PBEsol gives a neutral Rb vacancy in Rb2MoAgCl6 in Fm-3m (30-atom cell) a largest spin moment on one atom of 2.227 μB. HSE06@PBE predicts that the (11-20) surface of In3AlP4 in P3m1 (8.1 Å film) has a calculated band gap of 2.4 eV. When In3AlP4 (alloy, P63mc) is measured, the band gap is 2.05 eV (nanostructure, 300 K, cathodoluminescence). SCAN predicts that a (0 1 0)-oriented surface of W3Ge2Si4 in C2/m, no. 12 (9.1 Å film) has a work function of 4.4 eV. revTPSS predicts that a two-dimensional crystal of carbon in R-3m, no. 166 (3 layers) has a work function of 4.2 eV. Measurements on C (P63/mmc) find a work function of 4.8 eV (film, 7 layers, Kelvin probe force microscopy in ultra-high vacuum). PBE gives a (1 0 0)-oriented surface of Nb2CN in Imm2, no. 44 (4.5 Å film) a mean distance to the nearest neighbour of 2.102 Å, a distance between the film's outermost nuclei of 2.789 Å and a shortest distance between two atoms of 2.034 Å. PET-MAD-S 1.6 (machine-learned potential) gives Ga3YSc6N10 in Amm2, no. 38 a volume of 11 Å³ per atom. PBE predicts that the (10-10) surface of ScInF6 in R-3 (4.9 Å film) (remark: doubtful: the cells may differ in a second way, such as a distortion that only some of them made, so their differences needn't come from the stated change) has a calculated smallest direct gap of 4.293 eV. PBE+D3(BJ) gives a sheet of β-InSe in P63/mmc (2 layers) a cleavage energy of 0.3 J/m². PBEsol predicts that a Cd_{In} center (site 1 of 3) in AlIn3O6 in R3, no. 146 (1 in 12) has a net spin moment of the cell of 0.999 μB and a largest spin moment on one atom of 0.096 μB. PBE+D3 predicts that LiZn in Pm-3m has a density of states within about 0.2 eV of the Fermi level of 0.300 states/eV per atom and a mean Fermi velocity of 10.60 10⁵ m/s. MACE-MPA-0 (machine-learned potential) gives Cd3ZnBa4O4Se4 in Pm, no. 6 a formation energy of -1.6 eV per atom. PBE+D3 gives a two-dimensional crystal of indium monotelluride in P63/mmc, no. 194 (1 layer) an electron affinity of 3.7 eV. r2SCAN predicts that a (1 1 0)-oriented surface of SnPd2Li in Fm-3m, no. 225 (4.4 Å film) has a density of states within about 0.2 eV of the Fermi level of 0.418 states/eV per atom. PBE predicts that a Ge_{Al} center (site 2 of 5) in Al5GaN6 in Cm, no. 8 (1 in 10) has a lattice constant a of 16.43 Å, a lattice constant b of 3.167 Å, a lattice constant c of 5.113 Å, a mean distance from the doped site to its 4 nearest neighbours of 2.029 Å and a change in volume per atom of 2.486 %. PBEsol gives Ge2SnSiO8 in P1 a density of 3.201 g/cm³, a mean distance to the nearest neighbour of 1.716 Å, a lattice constant a of 5.167 Å, a lattice constant b of 6.886 Å, a lattice constant c of 7.074 Å and a mean distance from Si to its 4 nearest neighbours of 1.633 Å. LDA predicts that a Sb_{Si} center in zinc silicon nitride in P3m1, no. 156 (under +1.2% of biaxial strain in the (0001) plane (on the ordered crystal's own axes), 1 in 9) (remark: doubtful: it includes the strain energy of another functional's geometry) has a substitution energy of 4.0 eV. PBEsol predicts that a two-dimensional crystal of platinum disulfide in P-3m1, no. 164 (1 layer) has an electron affinity of 4.4 eV. PBEsol predicts that In2CS in P3m1, no. 156 has a bulk modulus of 75 GPa. r2SCAN+D3(BJ)-ATM gives GaIn2N3 in Cm, no. 8 an elastic Debye temperature of 443.8 K. PBEsol gives As substituting for Ge in GeSi7 in R3 (1 in 4) a lattice constant a of 9.391 Å, a lattice constant c of 5.741 Å, a mean distance from the doped site to its 4 nearest neighbours of 2.438 Å and a change in volume per atom of -0.116 %. PBEsol predicts that a (11-20)-oriented surface of AlAg in R-3m, no. 166 (10.2 Å film) has a calculated band gap of 0.0 eV. PBEsol predicts that RuCuAl2 in P4/mmm has a volume of 13 Å³ per atom. rSCAN predicts that chromium tetraboride in Immm, no. 71 has a density of states within about 0.4 eV of the Fermi level of 0.120 states/eV per atom. MACE-MPA-0+D3(BJ) (machine-learned potential) gives a Li_{i}⁰ center in hexagonal H2CdO2 (30-atom cell, from the pure elements) a formation energy of -1.3 eV. PBE predicts that the (11-20) surface of B2NP in R3m (5.8 Å film) has a surface energy of -0.1 J/m². PBEsol gives a (0001)-oriented film of Al3Cu2 (about 10 Å thick, with Ta for the outermost Al) a magnetic moment of 0.2 μB per atom. r2SCAN gives a V_{Si}⁰ center (site 8 of 9) in Si3C in P3m1, no. 156 (36-atom cell) a mean outward shift of the defect site's first shell of neighbours of -0.042 Å and a largest shift of a host atom of 2.133 Å. SevenNet-0 (machine-learned potential) predicts that Nb2CrCN2 in Imm2, no. 44 has a formation energy of -0.6 eV per atom. PET-OMat-S (machine-learned potential) gives the (0001) surface of corundum-type V2O3 in R-3c (4.8 Å film) a surface energy of 1.3 J/m². SevenNet-0 (machine-learned potential) predicts that a (0 1 0)-oriented surface of TiTaO4 in Cmmm, no. 65 (10.2 Å film) has a surface energy of 0.6 J/m². r2SCAN predicts that a Zn_{Cd}⁰ center in Zn2HgCdS4 in P3m1, no. 156 (32-atom cell, from the pure elements) (remark: doubtful: it includes the strain energy of another functional's geometry) has a formation energy of -0.6 eV. PBEsol predicts that the (11-20) surface of In5PAs3Sb in R3m (8.7 Å film) has an electron affinity of 4.0 eV.